BaSn(AsO4)2 (space group C2/m)
functional: HSE
average volume per atom: 15.4 Å³/atom

rocksalt zirconium monoboride
functional: r²SCAN
average volume per atom: 14.8 Å³/atom

LaFeB (space group P4/nmm)
functional: r²SCAN+rVV10
average volume per atom: 18.3 Å³/atom

Ba15MnSn8Te24 (space group P1)
functional: HSEsol
average volume per atom: 39.5 Å³/atom

CuBeGaSe3 (space group C2221)
functional: HSE06+D3
average volume per atom: 19.5 Å³/atom

PdRh2Se4 (space group Fd-3m)
functional: r²SCAN+rVV10
average volume per atom: 19.8 Å³/atom

Sc2HfO5 (space group Cmcm)
functional: r²SCAN
average volume per atom: 13.4 Å³/atom

CaGeSe2 (space group P21/c)
functional: r²SCAN+rVV10
average volume per atom: 25.4 Å³/atom

Hf5ZrN6 (space group P63/mcm)
functional: r²SCAN
average volume per atom: 11.7 Å³/atom

Sr2Bi2Se5 (space group Pnma)
functional: r²SCAN+rVV10
average volume per atom: 29.4 Å³/atom

SrLaH5 (space group I41md)
functional: r²SCAN
average volume per atom: 13.1 Å³/atom

Li17Ag3Sn6 (space group P31m)
functional: r²SCAN+rVV10
average volume per atom: 18.1 Å³/atom
measured: volume 18.43 Å³/atom (223 K, diffraction)

AgCd2GaTe4 (space group I-42m)
functional: r²SCAN+rVV10
average volume per atom: 32.3 Å³/atom

CaZn8Fe3(PO4)8 (space group P-1)
functional: r²SCAN+U
average volume per atom: 12.4 Å³/atom

Sr2Ga6O11 (space group Pnnm)
functional: HSE
average volume per atom: 12.9 Å³/atom

NaZrNi (space group Cmcm)
functional: r²SCAN
average volume per atom: 23.0 Å³/atom

LiIr2Zn4 (space group I4/mmm)
functional: r²SCAN
average volume per atom: 14.7 Å³/atom

Na6MgO4 (space group P63mc)
functional: r²SCAN
average volume per atom: 13.1 Å³/atom

Y3Pd5 (space group P-62m)
functional: r²SCAN+rVV10
average volume per atom: 19.9 Å³/atom

CrNi6Zn (space group P4/mmm)
functional: r²SCAN
average volume per atom: 10.9 Å³/atom

Ta4Mo3Fe (space group Pmmm)
functional: r²SCAN
average volume per atom: 16.1 Å³/atom

Pb3TiO5 (space group P1)
functional: r²SCAN
average volume per atom: 18.8 Å³/atom

ZrIrAs (space group Pnma), no spin
functional: r²SCAN
average volume per atom: 16.6 Å³/atom

Y4TeS2 (space group Cmcm)
functional: r²SCAN+rVV10
average volume per atom: 24.5 Å³/atom